First-principles data

- ordered Ge0.4Si0.6O2 (C2, monoclinic): r²SCAN hole effective mass m_h* harmonically averaged over directions 2.111 m₀
- ordered In0.25Ga0.75N (Pm, monoclinic), +2% uniaxial deformation along [010]: GGA-PBE hole effective mass m_h* harmonically averaged over directions 0.290 m₀, strain energy per atom 3.481 meV atom⁻¹, σ (uniaxial, tension positive) 4.394 GPa
- 4H-SiC (P63mc), +3% biaxial strain in the (0001) plane: GGA-PBE hole effective mass m_h* harmonically averaged over directions 0.524 m₀, strain energy per atom 31.78 meV atom⁻¹, direction-averaged in-plane stress σ_ip (positive for tension) 15.30 GPa; vs measured: unstrained SiC (4H, P63mc): hole mass = 1 m_e (300 K)
- CdSn3O4 (P4mm, tetragonal): PBE+D3(BJ) (remark: doubtful) hole effective mass m_h* harmonically averaged over directions 0.929 m₀
- Se (P3121, trigonal): GGA-PBE (remark: doubtful: it relaxed to a cell whose proportions differ from the given one's by over 8%) hole effective mass m_h* harmonically averaged over directions 0.461 m₀, G_H 6.53 GPa, Young's modulus (Voigt–Reuss–Hill average) 15.96 GPa, c11 7.76 GPa, c12 2.54 GPa; vs measured: hole mass = 1.4 m_e (trigonal, density-of-states), shear modulus = 6.6 GPa (trigonal gray, polycrystal), Young's modulus = 23.4 GPa (hexagonal, isotropic average from single-crystal elastic constants, ultrasonics), C11 = 19.8 GPa (single crystal), C12 = 6.6 GPa (single crystal)
- Hf2ZrS2Se4, two-dimensional (2D) nanosheet, uniaxially strained in-plane by +2.25%, normal to a shortest lattice vector: optB86b-vdW hole effective mass m_h* harmonically averaged over directions 0.205 m₀
- Y3GeN3O2 (Fmm2, orthorhombic), +0.75% isotropic strain within the (001) plane: GGA-PBEsol hole effective mass m_h* harmonically averaged over directions 0.955 m₀, strain energy per atom 1.290 meV atom⁻¹, direction-averaged in-plane stress σ_ip (positive for tension) 2.401 GPa
- PbCdSe2 (Cm, monoclinic): MS2 (remark: doubtful) hole effective mass m_h* harmonically averaged over directions 0.365 m₀
- Ca2TiGeN4 (I-4, tetragonal), -2% isotropic strain within the (001) plane: GGA-PBEsol (remark: doubtful) hole effective mass m_h* harmonically averaged over directions 2.303 m₀
- ZrSn3S8, sheet, -1.2% biaxial strain in its plane: GGA-PBE hole effective mass m_h* harmonically averaged over directions 0.364 m₀, strain energy per atom 3.050 meV atom⁻¹, mean in-plane 2D stress (positive = tensile) -1.048 N/m
- ordered Cd0.75Zn0.25Te0.5Se0.5 (Cmm2, orthorhombic), +0.75% uniaxial deformation along [010]: revPBE+D3 hole effective mass m_h* harmonically averaged over directions 0.193 m₀
- CuTe2I (P21/c, monoclinic), +2.25% shear deformation between [001] and [010]: r2SCAN+D3(BJ) hole effective mass m_h* harmonically averaged over directions 0.793 m₀, strain energy per atom 0.669 meV atom⁻¹, stress in shear 0.303 GPa
- ordered Sn0.5Ge0.5O2 (I-4, tetragonal): GGA-PBE (remark: doubtful) hole effective mass m_h* harmonically averaged over directions 4.165 m₀
- NaCl-type CaSe: GGA-PBE hole effective mass m_h* harmonically averaged over directions 0.403 m₀
- rhombohedral In2O3, +3% uniaxial deformation along [0001]: GGA-PBEsol (remark: doubtful) hole effective mass m_h* harmonically averaged over directions 1.368 m₀
- RbInTi2O6 (I-42m, tetragonal), at 4 GPa: GGA-PBE hole effective mass m_h* harmonically averaged over directions 1.297 m₀
- SiO2 (Fd-3m), +2.4% uniaxial strain along [001], other dimensions held: PBE+D3(BJ) (remark: doubtful) hole effective mass m_h* harmonically averaged over directions 1.332 m₀
- ordered W0.75Mo0.25SeTe (Pmm2, orthorhombic), -1% uniaxial deformation along [001]: PBE+D3(BJ) (remark: doubtful) hole effective mass m_h* harmonically averaged over directions 1.256 m₀
- ordered Al0.5In0.5N (P4/mmm, tetragonal), at 3 GPa: GGA-PBE hole effective mass m_h* harmonically averaged over directions 0.425 m₀
- ZnTiO3 (R-3, rhombohedral), lattice fixed to that of CdTiO3: GGA-PBE (remark: doubtful) hole effective mass m_h* harmonically averaged over directions 1.961 m₀
- Hf3Si3N8 (R-3m, rhombohedral): GGA-PBEsol hole effective mass m_h* harmonically averaged over directions 0.661 m₀
- scheelite-type SrWO4, +3.6% uniaxial deformation along [001]: mBJ hole effective mass m_h* harmonically averaged over directions 3.073 m₀
- BiInS2Te (Imm2, orthorhombic): LDA hole effective mass m_h* harmonically averaged over directions 1.270 m₀
- YNbO4 (I-4m2, tetragonal): GGA-PBE hole effective mass m_h* harmonically averaged over directions 2.803 m₀
- cubic NaTaO3, +2% isotropic strain within the (001) plane: GGA-PBEsol (remark: doubtful) hole effective mass m_h* harmonically averaged over directions 1.642 m₀
- InAlO3 (Cm): revPBE+D3(BJ) (remark: doubtful) hole effective mass m_h* harmonically averaged over directions 2.787 m₀
- GeSSe (P3m1, trigonal): MS2 (remark: doubtful: the gap is so narrow that the bands may be inverted) hole effective mass m_h* harmonically averaged over directions 0.526 m₀
- Li2PbHfSe4 (Pmm2): WC (remark: doubtful) hole effective mass m_h* harmonically averaged over directions 0.459 m₀
- BaMgHfZrO6 (I-4): mBJ hole effective mass m_h* harmonically averaged over directions 1.524 m₀
- ZrSn3Se8 (P-3m1, trigonal): r²SCAN hole effective mass m_h* harmonically averaged over directions 0.504 m₀
- LaScTa2O8 (P2, monoclinic), lattice fixed to that of YScTa2O8: rSCAN (remark: doubtful) hole effective mass m_h* harmonically averaged over directions 1.839 m₀
- ScCu2InO4 (P2/m, monoclinic), +1% isotropic strain within the (001) plane: mBJ (remark: doubtful) hole effective mass m_h* harmonically averaged over directions 4.445 m₀